DFT results

1. Na1 Pt2 Se3 in R-3m: r2SCAN+rVV10 magnetic moment per atom 0.00 μ_B/atom
2. F6 Fe2 Na1 in P1: PBE0 E_g^PBE0 2.44 eV
3. Br5 Pb2 Rb1 in I4/mcm: r²SCAN formation energy per atom -1.33 eV/atom
4. Ag1 Te1 Tl1 in P213: r2SCAN+rVV10 shear modulus 4.4 GPa, elastic modulus 12.7 GPa
5. Be1 F5 Fe1 in C2/c: r2SCAN+U mass per unit volume 2.96 g/cm³, formation energy with respect to competing phases 22 meV/atom
6. Ge2 O6 Zr1 in C2/m: HSE06 theoretical bandgap energy 5.63 eV
7. ordered Hg0.5Cd0.5S in P-4m2: r²SCAN shear modulus 16 GPa, elastic modulus 43 GPa
8. Cl1 N1 O4 W2 in Pm: r2SCAN+D4 exfoliation energy (E_exf) 11.6 meV/Å²
9. C1 Ca1 O3 in R3m: HSE06 magnetic moment per atom 0.00 μ_B/atom
10. SrMnP2 in Cccm: r²SCAN V/N 21.6 Å3/atom
11. GaS in C2/m: r2SCAN+D4 formation energy per atom -0.74 eV/atom; vs expt.: GaS (P63/mmc): formation enthalpy -50 kcal/mol (298 K)
12. Cr3 N8 P3 in R-3m: PBE largest local moment 1.78 μB, J_s 0.00 T, magnitude of the spin polarisation P at the Fermi energy 0.0 %, energetic preference for ferromagnetism over the lowest-lying alternative ordering -228 meV per magnetic atom
13. MnP-type RhGe: r²SCAN V/N 15.1 Å3/atom; vs expt.: volume 15.01 Å³/atom (diffraction)
14. Ge2 Li3 Lu3 Sn1 in P-62m: r²SCAN magnetic moment per atom 0.00 μ_B/atom
15. Co1 Ni1 O3 in R3: HSE06 theoretical E_g (direct) 1.29 eV
16. Co1 Cs3 O5 in C2/m: r2SCAN+U mass per unit volume 4.38 g/cm³
17. CoAlF6 in Cmm2: r2SCAN+U mass per unit volume 3.27 g/cm³, formation energy with respect to competing phases 39 meV/atom
18. Ag1 Br4 Ga1 in C2221: r²SCAN formation energy per atom -0.81 eV/atom
19. N1 Nb1 O1 in Pmmn: r2SCAN+D3 V/N 11.9 Å3/atom; vs expt.: N1 Nb1 O1 (P21/c): volume 10.65 Å³/atom (diffraction)
20. RbAgTe in Pmma: HSE06 theoretical bandgap energy 2.02 eV
21. Hf3 N1 Zr3 in R-3: PBEsol magnetic moment per atom 0.00 μ_B/atom
22. I6 Po2 Pt1 in P-1: r2SCAN+rVV10 magnetic moment per atom 0.00 μ_B/atom
23. Cr2 Cu5 Fe3 S10 in P1: HSE06 formation energy per atom -0.64 eV/atom
24. Rb1 Tb1 Te2 in R-3m: PBE V/N 38.2 Å3/atom
25. ordered K0.5Na0.5AuS2 in C2/m: HSE06 theoretical E_g (direct) 2.17 eV, mass per unit volume 4.74 g/cm³, formation energy with respect to competing phases 36 meV/atom
26. Ca4 Fe1 O5 in C2/m: r2SCAN+U formation energy per atom -2.90 eV/atom
27. Cs3LiPb4 in Cmcm: HSE06 theoretical E_g (direct) 0.99 eV
28. As1 Co1 Ti1 in P-62m: r²SCAN mass per unit volume 7.49 g/cm³, formation energy with respect to competing phases 140 meV/atom, cohesive energy 4.81 eV/atom, N(E_F) 0.44 per eV per atom
29. Mo3Mn3Be2B in P-62m: a learned potential, on a structure that the potential relaxed and DFT didn't MLIP-relaxed volume (no DFT relaxation) 10.92 Å3/atom, formation energy from a machine-learning potential on its own relaxed structure without DFT relaxation -0.196 eV/atom, energy relative to competing phases from a machine-learning potential, on a geometry optimized with the potential but not with DFT 36 meV/atom
30. Eu1 S4 Sn1 Sr2 in Cmmm: r²SCAN formation energy per atom -1.92 eV/atom
31. Cd1 Ni1 O4 V1 in Imma, transition: Curie: r2SCAN fit to orders paramagnetic Curie temperature θ_p by total-energy mapping of magnetic orders 79 K, spin-wave bandwidth (total-energy mapping method) 88 meV, spin stiffness D (fit to magnetic orderings) 30 meV Å²
32. Bi1 Li1 S2 in R-3m: r2SCAN+rVV10 V/N 21.2 Å3/atom